Simulation summary

compound & symmetry & system & experimental value & theory & remark & result \\
\hline
TlO4Cl & F-43m & biaxially strained by +0.75% in the (110) plane & unstrained TlO4Cl (orthorhombic, Pnma): density 4.89 g/cm³ & DFT-PBE & - & ρ_calc 4.245 g/cc; average distance from each atom to its closest neighbor 1.766 Å; minimum first-shell distance around O 1.467 Å; largest O–ligand distance in the first coordination shell 1.468 Å; strain perpendicular to the (110) plane -0.699 % \\
Sb2Sr2CaFe2O8 & I4/mmm & - & - & DFT (LDA) & - & D(E) averaged from about 0.4 eV below to about 0.4 eV above EF 0.307 states/eV per atom; electron spin polarization in an energy window around EF -49.15 %; max. atomic spin moment ms 2.382 μB \\
TaNbC2 & P-6m2 & -1.2% biaxial strain in the (11-20) plane & - & PET-OMat-S (machine-learned potential) & - & atomic volume 11.5 Å³/atom \\
GeSiO4 & C2 & under an applied pressure of 12 GPa & - & HSE06@PBE & - & theoretical smallest direct gap 6.174 eV \\
2H-aluminum monophosphide & - & +2% [11-20] uniaxial strain & - & DFT (LDA) & - & energy relative to the unstrained structure 3.175 meV/atom; stress along the uniaxial loading direction (positive for tension) 2.525 GPa \\
Zr2GeSi3 & C2 & - & - & DFT (r2SCAN) & - & mean Zr-site bond distance (CN = 10) 2.860 Å \\
WMoSe2Te2 & P-6m2 & - & - & GLLB-SC & - & average electron effective mass 0.66 m_e \\
Ga2OTeI2 & Pmm2 & - & - & DFT (r2SCAN) & doubtful: it includes the strain energy of another functional's geometry & formation enthalpy -0.58 eV atom⁻¹ \\
TaVO5 & P21/m & biaxially strained by +2.4% in the (001) plane & - & DFT-PBEsol & - & hole effective mass mh* harmonically averaged over directions 2.301 m_e; mean in-plane stress σ∥ (positive = tensile) 4.557 GPa \\
Li2Cl3 & R-3c & - & - & SevenNet-l3i5 (machine-learned potential) & doubtful: it relaxed to a cell whose proportions differ from the given one's by over 8% & formation enthalpy -1.30 eV atom⁻¹ \\
B2 CoFe & Pm-3m & - & volume 11.66 Å³/atom (diffraction) & MEAM (force field) & - & atomic volume 11.7 Å³/atom \\
GdRu2 & Fd-3m & biaxially strained by -1.2% in the (001) plane & - & PET-OMat-S (machine-learned potential) & - & energy relative to the unstrained structure 0.492 meV/atom; mean in-plane stress σ∥ (positive = tensile) -0.323 GPa \\
TiSnO4 & Cmmm & - & - & DFT (LDA) & - & ρ_calc 5.786 g/cc; average distance from each atom to its closest neighbor 1.964 Å; length of lattice vector a 6.578 Å; b 6.595 Å; cell length c 3.051 Å; mean Ti-site bond distance (CN = 6) 1.954 Å \\
In2GaAlP4 & Cm & biaxially strained by -2% in the (001) plane & - & DFT-PBEsol & - & atomic volume 22.2 Å³/atom \\
Hg2SSe & R-3m & - & - & DFT-PBE & - & atomic volume 23.1 Å³/atom \\
L10 NiFe & P4/mmm & biaxially strained by -1% in the (001) plane & - & SevenNet-l3i5 (machine-learned potential) & without LO-TO splitting & highest-frequency Γ mode without LO–TO splitting 232 1/cm \\
SnSi2O6 & C2 & - & - & DFT-PBEsol & - & theoretical band gap 3.35 eV \\
wurtzite cadmium(II) selenide & P63mc & - & volume 28.05 Å³/atom (diffraction) & MS2 & - & atomic volume 28.5 Å³/atom \\
MgCdZn2S4 & Pm & - & - & DFT-PBE & doubtful & hole effective mass mh* harmonically averaged over directions 0.441 m_e \\
cubic perovskite lead metastannate & - & - & - & MS2 & - & formation enthalpy -1.42 eV atom⁻¹ \\
In2SbAs & P-4m2 & biaxially strained by +1% in the (001) plane & - & DFT (LDA) & - & energy relative to the unstrained structure 1.115 meV/atom; mean in-plane stress σ∥ (positive = tensile) 0.589 GPa \\
ZrRe2Mo & P2/m & under an applied pressure of 10 GPa & - & DFT-PBE & - & theoretical band gap 0.00 eV \\
HfSiO4 & F-43m & +2% biaxial strain in the (001) plane & unstrained HfSiO4 (phase not stated): electronic permittivity 3.8 & DFT-PBEsol & - & average ε∞ 2.240 \\
TiMoC & P3m1 & biaxially strained by -2.4% in the (10-10) plane & - & PET-OMat-S (machine-learned potential) & - & energy relative to the unstrained structure 17.88 meV/atom; mean in-plane stress σ∥ (positive = tensile) -9.788 GPa \\
In2TeS & Fmmm & uniaxial [001] strain of +1.6%, laterally clamped & - & DFT (r2SCAN) & - & theoretical smallest direct gap 0.290 eV \\
NbWO4 & Cmmm & - & - & DFT-PBE & - & D(E) averaged from about 0.2 eV below to about 0.2 eV above EF 0.496 states/eV per atom \\
Ge2SSe3 & C2 & +2.4% biaxial strain in the (001) plane, other dimensions held & - & DFT (r2SCAN) & - & average distance from each atom to its closest neighbor 2.323 Å; minimum first-shell distance around Se 2.375 Å; largest Se–ligand distance in the first coordination shell 2.382 Å \\
BiSbSe3 & - & two-dimensional crystal, isotropic in-plane strain of -1.2% & - & DFT (LDA) & doubtful & ionisation energy 5.85 eV \\
La3ScN & Pm-3m & - & - & MACE-MPA-0 (machine-learned potential) & - & formation enthalpy -0.51 eV atom⁻¹ \\
MgCdTe2 & R3m & biaxially strained by -0.75% in the (0001) plane & - & DFT-PBEsol & doubtful & average ε∞ 7.008; static refractive index n(0) averaged over directions 2.647 \\
FePtSb & P-62m & - & - & DFT (LDA) & - & magnetization M 0.84 Bohr magnetons per atom \\
MgZnHf2O6 & R3 & - & - & DFT-PBEsol & doubtful: it includes the strain energy of another functional's geometry & formation enthalpy -2.98 eV atom⁻¹ \\